Calculated properties

Crystal & Space group & Case & Method & Remark & Result & experimental value \\
\hline
alpha-GeSe & - & - & revPBE & it relaxed far from the starting structure & length of lattice vector a 16.918 Å; b lattice parameter 3.909 Å; lattice parameter c 4.646 Å & a = 10.79, b = 3.82, c = 4.38 Å (diffraction, on the paper's own axes) \\
Nb$_2$CuTl$_3$Se$_{12}$ & P2$_1$/c & - & LAK & - & calculated lowest direct bandgap 1.39 eV & - \\
alpha-Al$_2$O$_3$ & - & - & r2SCAN, Reuss's bound at 300 K & - & incompressibility 247 GPa & bulk modulus 253 GPa (trigonal) \\
PbFeO(BO3) & Pnma & - & HSEsol, Reuss's bound, as under hydrostatic pressure & - & incompressibility 60 GPa & - \\
wurtzite MgTe & P6$_3$mc & - & HSE06+D3 & - & length of lattice vector a 4.505 Å; lattice parameter c 7.310 Å & a = 4.54, c = 7.395 Å \\
ZrSiO4 & I41/amd & on the r2SCAN structure & r2SCAN with independent particles and G0W0's gap, where absorption reaches 1 per μm & by direct transitions alone, 0.32 eV above the indirect gap & calculated optical band gap energy 7.62 eV & band gap 6.5 eV (body-centred tetragonal, approximate experimental value) \\
tetragonal FeTe & P4/nmm & - & HSEsol & - & E$_{form}$ -0.25 eV per atom & - \\
MnP-type PtSi & - & - & PET-OMat (a learned potential that was trained on PBE), at its own relaxed structure and not DFT's & - & volume per atom 15.3 Å³/atom & volume 14.95 Å³/atom (diffraction) \\
SnNb$_2$C MAX phase & P6$_3$/mmc & - & PBE+D3 & - & elastic stiffness constant C$_{33}$ 282 GPa; elastic stiffness constant C$_{44}$ 112 GPa; elastic stiffness constant C$_{66}$ 86.3 GPa & - \\
Sn$_3$Lu$_5$ & P6$_3$/mcm & - & DFT-r2SCAN & - & length of lattice vector a 8.733 Å; lattice parameter c 6.380 Å & - \\
Ba2YCu4O8 & Cmmm & - & r2SCAN0 & - & orientation-averaged shear modulus G 46.1 GPa; isotropic Young's modulus 123 GPa; polycrystalline Poisson's ratio ν 0.334; elastic stiffness constant C$_{11}$ 297 GPa; elastic stiffness constant C$_{12}$ 74.5 GPa; elastic stiffness constant C$_{13}$ 111 GPa & - \\
U$_3$Si & I4/mcm & - & DFT-r2SCAN & - & net spin moment 0.40 Bohr magnetons per atom & - \\